First-principles data

CoAl intermetallic (R-3m), (11-20) slab, 5.4 Å thick film by PBEsol (remark: doubtful: it includes the strain energy of another functional's geometry) => surface energy 2.06 J/m2
SnC<sub>3</sub>O<sub>8</sub> (C2), substitutional boron on the carbon site (B<sub>C</sub>) (site 2 of 2), 1/6 substitution by PBEsol => lattice constant a 5.943 Å, lattice constant b 5.963 Å, lattice constant c 6.498 Å, mean distance from the doped site to its 4 nearest neighbours 1.470 Å, change in volume per atom 1.700 %
scandium sulfide (ScS) (R-3m), substitutional titanium on the scandium site (Ti<sub>Sc</sub>), +3% equibiaxial strain parallel to (111), Ti doping level 25% by PBE => density of states within about 0.4 eV of the Fermi level 0.699 states/eV per atom, spin polarisation near the Fermi level 17.72 %, net spin moment of the cell 1.278 μB, largest spin moment on one atom 0.923 μB
ordered ZnSn<sub>0.5</sub>Ge<sub>0.5</sub>O<sub>3</sub> (R3), substitutional gallium on the zinc site (Ga<sub>Zn</sub>) (3-fold site), 1/8 substitution by PET-OMat-S+D3(BJ) (machine-learned potential) => substitution energy -0.25 eV
CsCl-type LiHg(110) (Pm-3m), 9.2 Å thick film by WC => work function 3.66 eV
body-centered tetragonal In(001), 4.5 Å thick film by PBEsol => mean distance to the nearest neighbour 3.304 Å, distance between the film's outermost nuclei 2.292 Å
β-Ge3N4 (P63/m), (0001) surface, 4.6 Å film by PBEsol => mean distance to the nearest neighbour 1.786 Å, distance between the film's outermost nuclei 3.834 Å, shortest distance between two atoms 1.728 Å
hafnium nitride (Hf<sub>4</sub>N<sub>3</sub>) (R3m), neutral vacant hafnium site (Va<sub>Hf</sub>) (site 1 of 4), 28-atom cell, Hf-rich growth conditions by PBE (remark: doubtful: it includes the strain energy of another functional's geometry) => formation energy 2.80 eV
AgCuCl2 (P3m1), (11-20) surface, 3.9 Å film by PBE => ionization potential 5.14 eV
Ga5P2As3 (R3m), (11-20) surface, 8.0 Å film by PBE => ionization potential 5.11 eV
hafnium zirconium tungsten carbide (Hf<sub>2</sub>ZrWC<sub>4</sub>) (C2/m) by PET-MAD-S 1.6 (machine-learned potential) => bulk modulus 246 GPa
ordered Hf<sub>0.5</sub>Zr<sub>0.5</sub>O<sub>2</sub> (P2<sub>1</sub>/c) by LDA => volume 12.3 Å³/atom
molybdenum aluminum boride (MoAlB) (C2/c), substitutional zinc on the aluminum site (Zn<sub>Al</sub>), 1/10 substitution by r2SCAN (remark: doubtful: it includes the strain energy of another functional's geometry) => substitution energy 0.49 eV
ordered Cs<sub>0.25</sub>K<sub>0.75</sub>Br (Im-3m) by HSE06@PBE => calculated widest gap near the Fermi level 4.902 eV, calculated gap between filled and empty levels 4.902 eV
CaMgScGe2 (Cmmm) by PBEsol => density of states within about 0.4 eV of the Fermi level 0.488 states/eV per atom
NbWS<sub>2</sub>Se<sub>2</sub> (P3m1), neutral antisite sulfur on the tungsten sublattice (S<sub>W</sub>), calculated in a cell of 24 atoms by PBE+D3(BJ) => mean outward shift of the defect site's first shell of neighbours 0.087 Å, largest shift of a host atom 0.177 Å
L10 NiPt(110), 11.4 Å thick film by vdW-DF-C09 => work function 5.18 eV
ordered Mg<sub>0.75</sub>Zn<sub>0.25</sub>O (R-3m) by PBE => calculated smallest direct gap 3.167 eV
hafnium titanium niobium nitride (Hf<sub>2</sub>Ti<sub>2</sub>NbN<sub>5</sub>) (Imm2) by PBEsol => density of states within about 0.2 eV of the Fermi level 0.422 states/eV per atom
Ag, (0001) film, about 7 Å thick, with Au for the outermost Ag by PBE => density of states within about 0.2 eV of the Fermi level 0.304 states/eV per atom
bismuth iron aluminum oxide (Bi<sub>2</sub>FeAlO<sub>6</sub>) (R3) by PBE => lattice constant a 5.539 Å, lattice constant c 13.85 Å
CrB (Cmcm), neutral Cr-on-B antisite, 24-atom cell by r2SCAN => largest shift of a host atom 0.145 Å
AuInO2 (R-3m), (10-10) surface, 4.8 Å film by r2SCAN => work function 5.67 eV
Pd<sub>2</sub>Ni<sub>2</sub>AuIn<sub>5</sub> intermetallic (Pm), substitutional magnesium on the indium site (Mg<sub>In</sub>) (next to 1 Au, 5 In, 3 Ni and 2 Pd), dopant: Mg, 10% by PBEsol => density of states within about 0.4 eV of the Fermi level 0.446 states/eV per atom
ordered Sc<sub>0.5</sub>In<sub>0.5</sub>N(001) (I4<sub>1</sub>/amd), 9.1 Å thick film by LAK (remark: doubtful: it includes the strain energy of another functional's geometry) => surface energy 0.98 J/m2
ruthenium nickel silicide (RuNiSi<sub>4</sub>) (P4/mmm), neutral vacant nickel site (Va<sub>Ni</sub>), calculated in a cell of 24 atoms by PBE => mean outward shift of the defect site's first shell of neighbours -0.069 Å, largest shift of a host atom 0.069 Å
sodium tin nitride (NaSnN) (P6<sub>3</sub>mc), (11-20) slab, 5.0 Å thick film by vdW-DF-C09 => ionization potential 2.71 eV
tin phosphide (SnP<sub>3</sub>) (R-3m) by PET-OMat-S (machine-learned potential) => volume 21.4 Å³/atom [observed: volume 20.65 Å³/atom (diffraction)]
WSiO<sub>4</sub>(110) (I4<sub>1</sub>md), 6.5 Å thick film by PBEsol => mean distance to the nearest neighbour 1.713 Å, distance between the film's outermost nuclei 6.184 Å, shortest distance between two atoms 1.631 Å
lutetium vanadium sulfide (LuVS<sub>6</sub>) (Pm) by vdW-DF-cx => density of states within about 0.2 eV of the Fermi level 0.288 states/eV per atom
Sc<sub>2</sub>TiSiO<sub>7</sub>(010) (Cm), 4.3 Å thick film by PBE (remark: doubtful: it includes the strain energy of another functional's geometry) => surface energy 1.30 J/m2
calcium titanium ruthenium oxide (Ca<sub>2</sub>TiRuO<sub>6</sub>) (P4/mmm) by MACE-MPA-0 (machine-learned potential) => bulk modulus 177 GPa